Simulation summary

Cd2ZnSeTe2 (P3m1), -0.75% biaxial strain in the (0001) plane
functional: DFT-PBE
mean atomic volume: 31.9 Å³/atom

CuAuReCl6 (R3)
functional: PW91
maximum local spin moment: 1.992 Bohr magnetons

In2GaSb3 (Imm2)
functional: DFT (LDA)
mean atomic volume: 31.7 Å³/atom

TaNi3 (Pmmn), -1.2% uniaxial strain along [001]
functional: PET-OMat-S (machine-learned potential)
strain-induced change in total energy: 1.445 meV/atom
σ_uniaxial (tensile > 0): -3.128 GPa

WMoTe4, sheet
functional: DFT-PBE
ionisation energy: 4.79 eV

WTaSe4 (P-6m2)
functional: DFT (r2SCAN)
remark: doubtful: it includes the strain energy of another functional's geometry
ΔHf: -0.76 eV atom⁻¹

wurtzite aluminum arsenide
functional: PET-OMat-S+D3(BJ) (machine-learned potential)
mean atomic volume: 22.8 Å³/atom
expt.: AlAs (F-43m): volume = 22.67 Å³/atom (diffraction)

WMo3N4 (P-3m1)
functional: PET-OMAD-S (machine-learned potential)
elastic stiffness constant C44: 210.2 GPa